RbSb2F11 (P-1) by r²SCAN → E$_f$ -2.62 eV atom⁻¹
TiMo (Fd$\bar{3}$m) by PBE → E$_f$ -0.07 eV atom⁻¹
Ca2TiGeN4 (I-4) by r²SCAN → E$_f$ -1.15 eV atom⁻¹
CsTiI3 (I4/mcm) by r2SCAN+rVV10 → E$_f$ -1.23 eV atom⁻¹
chromous fluoride (P2$_1$/c) by r2SCAN+U → E$_f$ -2.69 eV atom⁻¹; vs experiment: formation enthalpy = -780.7 kJ/mol (298.15 K, critical assessment of measured equilibria)
ZrTaNi$_6$ (P$\bar{6}$m2) by r²SCAN → E$_f$ -0.38 eV atom⁻¹
Sr$_2$MgCd$_2$ (C2/m) by r²SCAN → E$_f$ -0.11 eV atom⁻¹
InAlCl4 (I41/a) by HSE06+D3 → E$_f$ -1.53 eV atom⁻¹
dipotassium hexabromoplatinate (I4/m) by r²SCAN → E$_f$ -1.16 eV atom⁻¹; vs experiment: K2PtBr6 (Fm-3m): formation enthalpy = -1021.3 kJ/mol (298 K)
Sc$_3$PbC (Pm$\bar{3}$m) by PBEsol → E$_f$ -0.75 eV atom⁻¹
Li2ZnF4 (R-3) by r²SCAN → E$_f$ -2.86 eV atom⁻¹
Ca$_2$MgN$_2$ (I4/mmm) by r²SCAN → E$_f$ -0.80 eV atom⁻¹
AgGaSiS$_4$ (I$\bar{4}$) by r²SCAN → E$_f$ -0.68 eV atom⁻¹
Rb$_2$PbHgBr$_6$ (Fm$\bar{3}$m) by r2SCAN+rVV10 → E$_f$ -1.24 eV atom⁻¹
chalcopyrite ZnGeAs2 (I-42d) by r2SCAN+rVV10 → E$_f$ -0.21 eV atom⁻¹; vs experiment: formation enthalpy = -73.2 kJ/mol
NbMoSe (P4/nmm) by r2SCAN+D4 → E$_f$ -0.30 eV atom⁻¹
In$_2$IBr (Amm2) by r2SCAN+rVV10 → E$_f$ -0.62 eV atom⁻¹
Ge2TeI2 (R-3m) by optB86b-vdW → E$_f$ -0.23 eV atom⁻¹
Sc2TeS2 (Immm) by r²SCAN → E$_f$ -1.93 eV atom⁻¹
TlF (P4/nmm) by vdW-DF-cx → E$_f$ -1.71 eV atom⁻¹; vs experiment: TlF (orthorhombic, Pbcm): formation enthalpy = -327 kJ/mol (298 K)
DyGa3 (Pm-3m) by r²SCAN → E$_f$ -0.55 eV atom⁻¹
Ba$_2$PtRhN$_2$ (Pmmm) by r²SCAN → E$_f$ -0.69 eV atom⁻¹
NiPtCuGa (P4/nmm) by r²SCAN → E$_f$ -0.37 eV atom⁻¹
cesium lead iodide dibromide (Imma) by HSE06+D3 → E$_f$ -1.31 eV atom⁻¹
SrAg$_5$ (P6/mmm) by r²SCAN → E$_f$ -0.18 eV atom⁻¹
NbMo$_2$Al (P4$_2$/mmc) by r²SCAN → E$_f$ -0.26 eV atom⁻¹
cerium(IV) orthosilicate (Cmcm) by r2SCAN+rVV10 → E$_f$ -3.32 eV atom⁻¹; vs experiment: CeSiO4 (I41/amd): formation enthalpy = -1972 kJ/mol (powder, 298 K, oxide melt solution calorimetry)
CeIrSi$_2$ (Cmcm) by r²SCAN → E$_f$ -1.00 eV atom⁻¹
TiMo$_2$Sn (P4$_2$/mmc) by r²SCAN → E$_f$ -0.15 eV atom⁻¹
BaBiI (P4/nmm) by r2SCAN+rVV10 → E$_f$ -1.49 eV atom⁻¹
HfMoO$_4$ (C2/m), without spin polarization by r2SCAN+rVV10 → E$_f$ -2.88 eV atom⁻¹
SrCaPd$_2$ (Fm$\bar{3}$m) by r²SCAN → E$_f$ -0.57 eV atom⁻¹